At the r²SCAN level, CaMg3Se4 [Cm] (at 1 GPa) shows a volume per atom of 25.8 Å³ per atom.
At the HSE level, Cd3ZnO4 [P-43m] shows a calculated band gap of 1.22 eV. As measured, Cd3ZnO4 (alloy, Fm-3m) has an optical gap of 2.8 eV.